* beta-InSe (P63/mmc), T/K = 600: r2SCAN+rVV10 lattice thermal conductivity 3.6 W/m-K, κ_lat without phonon-isotope scattering 3.6 W/m-K, lattice thermal conductivity including grain-boundary scattering (100 nm grains) 2.3 W/m-K, phononic thermal diffusivity 2.6 mm²/s, isochoric heat capacity Cv 1.39 MJ/(m³ K), heat-capacity-weighted anharmonic phonon linewidth as a percentage of frequency 2.3
* hexagonal Br3La, electron carriers: HSE06 + spin-orbit coupling thermoelectric power (TEP) at 900 K with doping of 1e+18 per cubic centimetre -689 μV K⁻¹, thermoelectric power (TEP) at 900 K with doping of 1e+19 per cubic centimetre -491 μV K⁻¹, thermoelectric power (TEP) at 900 K with doping of 1e+20 per cubic centimetre -298 μV K⁻¹, thermoelectric power (TEP) at 900 K with doping of 1e+21 per cubic centimetre -144 μV K⁻¹
* BaSrCo2O6 (P-6m2): r2SCAN+U (remark: has imaginary modes) lowest phonon frequency ω_min (imaginary shown as negative) -147 cm^-1, maximum phonon wavenumber 693 cm^-1, highest Γ-point LO phonon wavenumber 680 cm^-1
* cubic double perovskite GaO6SbSr2, holes: HSE06 + spin-orbit coupling maximum power factor divided by relaxation time at room temperature 30 ×10¹⁰ W/(m K² s), maximum power factor divided by relaxation time at 600 K 61 ×10¹⁰ W/(m K² s), maximum power factor divided by relaxation time at 900 K 78 ×10¹⁰ W/(m K² s)
* rhombohedral AlMgO4Sc (R3m): r²SCAN ε∞ 3.41, ε_ionic 8.57, refractive index 1.85, birefringence 0.104, sub-bandgap reflectance 0.089, high-frequency polarizability α∞ 8.01 Å³ per formula unit; vs measured: AlMgO4Sc (YbFe2O4 type, R-3m): refractive index 1.8237 (single crystal, at 900 nm, in the basal plane, variable angle spectroscopic ellipsometry)
* hexagonal KNbS2 (P63/mmc): r²SCAN Fröhlich polaron coupling constant for holes 0.258, hole-polaron binding energy Eb 5.9 meV, m* (hole polaron) 0.54 m0, effective longitudinal optical phonon frequency 23 meV
* Ba3Cu2O5 (Immm): r2SCAN and HSE06 frequency ω of the strongest infrared-active mode 274 cm^-1, intensity of the strongest infrared line 1173 km/mol, summed IR intensity ΣI_IR 6359 km/mol, largest ωLO among the polar modes 569 cm^-1
* orthorhombic Ca3O7Sn2 (Cmcm): r²SCAN (remark: has imaginary modes) lowest phonon frequency ω_min (imaginary shown as negative) -139 cm^-1, maximum phonon wavenumber 769 cm^-1, highest Γ-point LO phonon wavenumber 768 cm^-1